{"compound": "S1 Sc1 Se3 Tl1 Zn1", "space_group": "P1", "method": "DFT (PBEsol)", "electron effective mass [m_e]": 0.48}
{"compound": "BaPbLu4O8", "space_group": "Amm2", "system": "-1.5% biaxial strain in the (001) plane", "method": "hybrid DFT (HSE06)", "computed smallest direct gap [eV]": 4.235}
{"compound": "Ge1 Hf1 Pd1", "space_group": "F-43m", "method": "AM05", "electron effective mass [m_e]": 0.64}
{"compound": "Al3 Bi4 In1", "space_group": "P3m1", "system": "using the InAl3Sb4 cell parameters", "method": "DFT (r2SCAN)", "computed band gap [eV]": 0.00}
{"compound": "Bi2 K1 Mg4 Sb1", "space_group": "P4/mmm", "method": "SevenNet-l3i5 (machine-learned potential)", "elastic constant C11 [GPa]": 29.24, "elastic constant C12 [GPa]": 12.34, "elastic constant C13 [GPa]": 15.86, "elastic constant C33 [GPa]": 33.70, "elastic constant C44 [GPa]": -1.07}
{"compound": "Al2 As3 In1", "space_group": "I-4m2", "system": "using the InAl2P3 cell parameters", "method": "DFT (PBEsol)", "remark": "without LO-TO splitting", "highest zone-center phonon [cm-1]": 409}
{"compound": "Al2 Rh1 Ru2 Ti1", "space_group": "P4mm", "method": "DFT (PBEsol)", "remark": "without LO-TO splitting", "highest zone-center phonon [cm-1]": 374}
{"compound": "O6 Pb1 V2", "space_group": "C2/m", "method": "hybrid DFT (HSE06)", "computed smallest direct gap [eV]": 3.455, "measured": "O6 Pb1 V2 (Pnma): band gap 2.6 eV"}
{"compound": "As1 Ba1 P1 Rh2", "space_group": "I4mm", "method": "DFT (PBEsol)", "lowest optical phonon at the zone centre (negative if imaginary) [cm⁻¹]": 83.80, "resistivity from phonons at 300 K (in the basal plane) [μΩ cm]": 35.12, "resistivity from phonons at 300 K (along c) [μΩ cm]": 37.11, "electron-phonon coupling constant λ": 0.482, "electrons' mean free path at 300 K [nm]": 4.465}
{"compound": "Ag1 Hf4 Rh1", "space_group": "P4/mmm", "method": "MACE-MPA-0 (machine-learned potential)", "volume [Å³/atom]": 19.7}
{"compound": "antiperovskite Cr3PtN", "method": "MS-B86bl", "remark": "not the ground state; doubtful", "volume [Å³/atom]": 11.0}
{"compound": "C1 Nb1 Se2 Ta1", "space_group": "C2/m", "method": "r2SCAN+D3(BJ)", "remark": "without LO-TO splitting", "highest zone-center phonon [cm-1]": 612}